CsPO2F2 (Pnma): theory against experiment

### Volume
| source | value | notes |
|---|---|---|
| r2SCAN0 | 18.98 Å³/atom | calculated |
| r2SCAN | 19.12 Å³/atom | calculated |
| PBE0 | 20.76 Å³/atom | calculated |
| experiment | 19.26 Å³/atom | diffraction |